Calculations on InNiGaF₆ in P312 with r2SCAN meta-GGA yield a bulk modulus K of 44 GPa. With r2SCAN0, we obtain for FeSi-type RuGe (under uniaxial strain of +1.5% in the [001] direction, other dimensions fixed) (remark: doubtful) a calculated direct gap Eg,dir of 1.459 eV. When unstrained RuGe (B20 cubic, P213) is measured, the band gap is 0.15 eV (ceramic, electrical resistivity). With HSE06 hybrid DFT, we obtain for CaMgSb₂ in I4/mmm (remark: doubtful: it includes the strain energy of another functional's geometry) a heat of formation of -0.73 eV atom⁻¹. With HSE06 hybrid DFT, we obtain for ZrCu4Zn in F-43m a V/N of 13.9 Å^3/atom. With rMS-RPBEl, we obtain for Ir₇Sn in Fm3̄m a heat of formation of 0.03 eV atom⁻¹. With r2SCAN meta-GGA, we obtain for Sr2CuPAs in Cmc21 a V/N of 26.5 Å^3/atom. With PBEsol+DMFT, we obtain for NbCo4Pt in F-43m (+1.5% biaxial strain in the (001) plane) a max. long-lived d moment (PM state) of 0.607 μB, a largest instantaneous d-shell magnetic moment of 1.741 μB and an effective mass enhancement of 1.843. With r2SCAN meta-GGA, we obtain for ordered KInS₁.₅Te₀.₅ in C2 ((010) plane strained biaxially by -1%) an E(ε) − E(0) of 0.919 meV/atom and a mean biaxial stress (tension positive) of -0.426 GPa.